Calculated properties

1. HfZrSnSe6 in P3m1, Sb substituting for Se (site 1 of 6), 1 in 24: PBE+D3(BJ) calculated gap between filled and empty levels 0.000 eV
2. Ta2O5 in Pmmn: revPBE calculated smallest direct gap 3.049 eV; vs observed: Ta2O5 (Amm2): band gap = 4.0 eV (powder, diffuse reflectance)
3. MnSe in C2/m, (11-20) biaxial strain, ε_∥ = +2%: LDA calculated widest gap near the Fermi level 0.347 eV, calculated gap between filled and empty levels 0.347 eV; vs observed: unstrained MnSe (NaCl type, Fm-3m): band gap = 2.5 eV
4. Al2CO in P-6m2: PBE calculated band gap 2.00 eV
5. GeSi2 in C2/c, (001) slab, H-terminated 16.2 Å slab: PBE surface energy relative to the bulk and H2 molecules 0.157 J/m²
6. AgSrN in P4_2/mmc, C(N) defect, 1 out of 8: LDA (remark: doubtful: the k-mesh, or the interpolation on it, may be too coarse) net spin moment of the cell 0.323 μB, largest spin moment on one atom 0.143 μB
7. Ge3N4 in I-43d, C(N) defect, 12.5% C-doped: r2SCAN+D3(BJ) (remark: doubtful) calculated widest gap near the Fermi level 0.837 eV
8. Rb4Pd3Ni3S8 in C2, Cr substituting for Ni (site 3 of 3), 1 in 6: PBEsol calculated gap between filled and empty levels 0.197 eV
9. Ga2TeSe in P63mc, sheet, 3 layers: PBE+D3(BJ) mean electron effective mass 0.14 m_e
10. TiSiN2O in Cc: PW91 (remark: doubtful: it includes the strain energy of another functional's geometry) formation energy -1.83 eV/atom
11. LuAlO3 in R3c: PBE highest zone-centre vibration of the computed cell 716.1 cm⁻¹
12. Ta2W2Mo in Cm, (010) slab, slab thickness = 4.5 Å: r²SCAN work function 4.63 eV
13. ordered Mg0.5Zn0.5O in P3m1, Cu(Zn) defect (site 2 of 2), 1 out of 8: r²SCAN net spin moment of the cell 1 μB, largest spin moment on one atom 0.619 μB
14. HfZrC2 in R-3m, neutral C vacancy, 28-atom cell: r2SCAN+D3(BJ)+SOC density of states within about 0.4 eV of the Fermi level 0.164 states/eV per atom
15. CoFe in Cmmm: PBEsol net magnetic moment 2.19 μB/atom; vs observed: CoFe (ordered CsCl type, Pm-3m): saturation moment per atom = 2.5 μB (298 K, atomically ordered, approximate value)
16. ordered Sc0.6In0.4N in Immm: mBJ calculated band gap 2.10 eV
17. CrZn2Te3 in Imm2, (010) slab, slab thickness = 6.6 Å: PBE calculated band gap 0.00 eV
18. Cs2PbGeIBr5 in I4mm: PBEsol volume 37.7 Å³/atom
19. ordered In0.5Ga0.5N in P3m1, (11-20) slab, slab thickness = 8.4 Å: PBEsol ionization energy 5.45 eV
20. BNbO4 in I4_1/amd: MACE-MPA-0+D3(BJ) (machine-learned potential) volume 9.0 Å³/atom; vs observed: volume = 8.81 Å³/atom (diffraction)
21. CdI2-type HfS2, Hf(i) (q = 0) defect, biaxially strained by -3% in the (0001) plane, supercell of 27 atoms, hafnium-rich: MACE-MPA-0+D3(BJ) (machine-learned potential) formation energy -2.10 eV
22. ordered Hg0.5Zn0.5Se in P3m1: PBEsol volume 25.6 Å³/atom
23. RuCuBC in Amm2: MACE-MPA-0 (machine-learned potential) formation energy 0.40 eV/atom
24. TeSe5 in C2: PBEsol+D3(BJ) formation energy -0.01 eV/atom
25. MnAlO3 in P-1, Zn(Mn) defect, 1 out of 6: AM05 calculated widest gap near the Fermi level 0.872 eV, calculated gap between filled and empty levels 0.138 eV
26. trigonal Te: HSE06 calculated smallest direct gap 0.861 eV; vs observed: band gap = 0.33 eV
27. CoNiSi4 in P4/mmm, Si(i) (q = 0) defect, 24-atom supercell, referenced to the pure elements: PBE formation energy 3.84 eV
28. SnGe3Si2N8 in R3m: HSE06@PBE calculated widest gap near the Fermi level 3.251 eV, calculated gap between filled and empty levels 3.251 eV
29. Pt in Fm-3m, (001) surface, 11.7 Å film: LDA calculated band gap 0.00 eV; vs observed: bulk Pt (Fm-3m): band gap = 0 eV (a metal, no gap)
30. ferroelectric LiTaO3: RPBE (remark: doubtful: it includes the strain energy of another functional's geometry) formation energy -2.57 eV/atom; vs observed: formation enthalpy = -1416 kJ/mol (rhombohedral, powder, 298 K, oxide melt solution calorimetry with thermochemical cycle)
31. ZrHf5C6 in C2/m: PBE formation energy -1.00 eV/atom
32. CaMg2 in P63/mmc, neutral Mg vacancy (6-fold site), 36-atom cell: r²SCAN density of states within about 0.4 eV of the Fermi level 0.615 states/eV per atom